SnSi5C6 in P3m1 by HSE06 => calculated E<sub>gap</sub> 1.60 eV
TaAlRu4 in F-43m by HISS => calculated E<sub>gap</sub> 0.00 eV
tetragonal Ru<sub>2</sub>Ga<sub>3</sub> in I4/mmm, No. 139 by HSE06 => calculated E<sub>gap</sub> 0.00 eV
monoclinic In<sub>2</sub>GaAlP<sub>3</sub>Bi in Cm, No. 8 by r²SCAN => calculated E<sub>gap</sub> 0.20 eV
trigonal BaTa<sub>2</sub>S<sub>6</sub> in P-31m, No. 162 by LDA => calculated E<sub>gap</sub> 1.18 eV
tetragonal ordered Ba<sub>0.5</sub>Sr<sub>0.5</sub>TaO<sub>3</sub> in P4/mmm, No. 123, shear strain of +1.2% between the [001] and [110] directions by HSE06 => calculated E<sub>gap</sub> 0.00 eV
InGaAl4N5As in Cm by HISS (remark: doubtful) => calculated E<sub>gap</sub> 0.54 eV
monoclinic ordered In<sub>0.25</sub>Al<sub>0.25</sub>Ga<sub>0.5</sub>Sb<sub>0.75</sub>As<sub>0.25</sub> in Pm, No. 6 by PBEsol => calculated E<sub>gap</sub> 0.00 eV
cubic Ru<sub>3</sub>Si in Fm-3m, No. 225 by HSE06 => calculated E<sub>gap</sub> 0.00 eV
trigonal Sc<sub>2</sub>Pt<sub>3</sub>Zn in P-3m1, No. 164 by HISS+SOC => calculated E<sub>gap</sub> 0.00 eV
hexagonal LaPt<sub>5</sub> in P6/mmm, No. 191 by WC => calculated E<sub>gap</sub> 0.00 eV [measured: band gap = 0 eV (CaCu5 type, a metal, no gap)]
ZnWO4 in P2/c, +2% uniaxial strain along [010], other dimensions held by HSE06 => calculated E<sub>gap</sub> 4.50 eV
rhombohedral PbB<sub>2</sub>SnO<sub>6</sub> in R-3, No. 148 by HSE06 => calculated E<sub>gap</sub> 5.00 eV
orthorhombic PtAgC<sub>4</sub>N<sub>4</sub> in Cmcm, No. 63 by LDA => calculated E<sub>gap</sub> 0.00 eV
chalcopyrite CuInS2 in I-42d by HSE06 => calculated E<sub>gap</sub> 1.23 eV [measured: band gap = 1.53 eV (bulk)]
tetragonal KHI<sub>2</sub> in I4/mcm, No. 140 by LDA => calculated E<sub>gap</sub> 3.64 eV
stishovite (silica), -3% [100] uniaxial strain, lateral dimensions fixed by SCAN => calculated E<sub>gap</sub> 6.97 eV [measured: unstrained SiO2 (P42/mnm): optical gap = 8.75 eV (single crystal, 290 K, optical absorption threshold)]
WSi3C4 in Amm2, -4.5% biaxial strain in the (001) plane by HSE06 => calculated E<sub>gap</sub> 0.00 eV
tetragonal Pb<sub>4</sub>F<sub>4</sub>I<sub>3</sub>Br in I4mm, No. 107 by r²SCAN+rVV10+SOC => calculated E<sub>gap</sub> 1.95 eV
cubic ZrPtGe in F-43m, No. 216, (001)-plane biaxial strain: -4.5%, cell clamped out of plane by PBEsol => calculated E<sub>gap</sub> 1.30 eV
monoclinic AgLiMgO<sub>2</sub> in C2/m, No. 12 by SCAN+rVV10 => calculated E<sub>gap</sub> 0.85 eV
In3GaP3As in Amm2, +3% biaxial strain in the (001) plane, other dimensions held by GW (G0W0@r²SCAN) => calculated E<sub>gap</sub> 0.78 eV
Sn7Ge6Pb2Si in Pm by HSE06 => calculated E<sub>gap</sub> 0.00 eV
In5P4Sb in I-4m2, -2% biaxial strain in the (001) plane by HSE06 => calculated E<sub>gap</sub> 0.72 eV
monoclinic ordered Ba<sub>0.2</sub>Ca<sub>0.8</sub>Te in C2/m, No. 12 by PBEsol+D3 => calculated E<sub>gap</sub> 1.52 eV
cubic ordered Ba<sub>0.5</sub>Ca<sub>0.5</sub>Zn<sub>0.5</sub>Cd<sub>0.5</sub> in F-43m, No. 216 by r²SCAN => calculated E<sub>gap</sub> 0.00 eV
monoclinic ordered Lu<sub>2</sub>Se<sub>2.5</sub>S<sub>0.5</sub> in Pm, No. 6 by HSE06 => calculated E<sub>gap</sub> 2.40 eV
rhombohedral MnNi<sub>3</sub> in R-3m, No. 166 by AM05 => calculated E<sub>gap</sub> 0.00 eV [measured: MnNi3 (ordered fcc, Pm-3m): band gap = 0 eV (metallic, no gap)]
tetragonal Ag<sub>2</sub>HgO<sub>4</sub> in I4<sub>1</sub>/a, No. 88 by PBEsol => calculated E<sub>gap</sub> 0.73 eV
SrTiSb in I4/mmm, -0.5% biaxial strain in the (110) plane by r²SCAN+SOC => calculated E<sub>gap</sub> 0.00 eV
rhombohedral ZnSe (zinc selenide) in R3m, No. 160 by PBEsol0 => calculated E<sub>gap</sub> 2.98 eV [measured: ZnSe (phase not stated): band gap = 2.7 eV (300 K, direct; zincblende and wurtzite not distinguished)]
rhombohedral Pb<sub>3</sub>Sn<sub>2</sub>S<sub>4</sub>Se in R3m, No. 160, -0.8% equibiaxial strain in (0001) by HISS => calculated E<sub>gap</sub> 0.32 eV